HfTa$_{2}$SiC$_{4}$ (space group P3m1) was studied in PET-MAD-S 1.6 (machine-learned potential), where its average volume per atom equals 14 Å³/atom.

Within DFT-PBEsol, PbSn$_{2}$Be$_{2}$Te$_{5}$ (space group I4mm) is found to have an average volume per atom of 27 Å³/atom.

Ce2O3 (space group P-3m1) (-4.5% biaxial strain in the (11-20) plane) was studied in SevenNet-l3i5 (machine-learned potential), where its average volume per atom equals 15 Å³/atom. In experiments on unstrained Ce2O3 (P321), the volume is 15.80 Å³/atom (diffraction).

Pt$_{7}$Al (space group Fm$\bar{3}$m) was studied in DFT-r2SCAN, where its average volume per atom equals 15 Å³/atom.

Within DFT (LDA), LiNbRuSi (space group F$\bar{4}$3m) is found to have an average volume per atom of 13 Å³/atom.

Ti$_{4}$Mn$_{2}$Ir$_{4}$NiPtAl$_{4}$ (space group I$\bar{4}$2m) was studied in DFT-PBEsol, where its average volume per atom equals 13 Å³/atom.

ordered In$_{0.25}$Sc$_{0.75}$N (space group R3m) ((0001) in-plane biaxial strain of +2.4%) was studied in DFT-PBEsol, where its average volume per atom equals 15 Å³/atom.

HfSn$_{5}$N$_{8}$ (space group R$\bar{3}$m) was studied in AM05, where its average volume per atom equals 13 Å³/atom.

CO$_{2}$ (space group Pbcn) was studied in r²SCAN+D3(BJ), where its average volume per atom equals 14 Å³/atom. As measured, CO2 (Pa-3) has a volume of 14.82 Å³/atom (150 K, diffraction).

Within DFT-PBEsol, SrZrSb (space group I4/mmm) is found to have an average volume per atom of 28 Å³/atom.

Within DFT (LDA), HfNiAgAl (space group F$\bar{4}$3m) is found to have an average volume per atom of 15 Å³/atom.

alpha′-Ga$_{2}$S$_{3}$ (space group Cc) ((001) in-plane biaxial strain of +3.6%) was studied in DFT-PBEsol, where its average volume per atom equals 23 Å³/atom. As measured, unstrained Ga2S3 (Cc) has a volume of 21.34 Å³/atom (294 K, diffraction).

YSc$_{4}$BN$_{6}$ (space group P2/m) was studied in DFT-r2SCAN, where its average volume per atom equals 11 Å³/atom.

Within PET-OMAD-S+D3(BJ) (machine-learned potential), K$_{2}$Li$_{2}$HfTe$_{4}$ (space group C2/m) is found to have an average volume per atom of 27 Å³/atom.

Within DFT-PBEsol, BaZnCd$_{6}$ (space group P4/mmm) ((110) in-plane biaxial strain of +2%) is found to have an average volume per atom of 25 Å³/atom.

Within PET-OMat-S (machine-learned potential), Sn$_{2}$Cd$_{3}$Se$_{2}$Te$_{3}$ (space group R$\bar{3}$m) is found to have an average volume per atom of 28 Å³/atom.

MgZn7O8 (space group Cm) was studied in SevenNet-l3i5 (machine-learned potential), where its average volume per atom equals 12 Å³/atom.

TaCu5 (space group P-62m) was studied in DFT-r2SCAN, where its average volume per atom equals 13 Å³/atom.

Ta$_{3}$MnIr$_{4}$ (space group Cmmm) was studied in PET-OMat-S (machine-learned potential), where its average volume per atom equals 15 Å³/atom.

NpCo$_{2}$Si$_{2}$ (space group I4/mmm) was studied in DFT (LDA), where its average volume per atom equals 14 Å³/atom.

Within PET-OMat-S (machine-learned potential), PtNi3SiGe (space group P-6m2) is found to have an average volume per atom of 13 Å³/atom.

BaTiO$_{3}$ (space group Amm2) was studied in DFT-PBEsol, where its average volume per atom equals 13 Å³/atom. When it is measured, the volume is 12.85 Å³/atom (diffraction).

Cu$_{3}$SbTe$_{4}$ (space group Pmm2) (Amm2-ordered) was studied in DFT-PBEsol, where its average volume per atom equals 27 Å³/atom.

Within DFT-r2SCAN, Pb$_{5}$HgSe$_{3}$Te$_{3}$ (space group P3m1) is found to have an average volume per atom of 31 Å³/atom.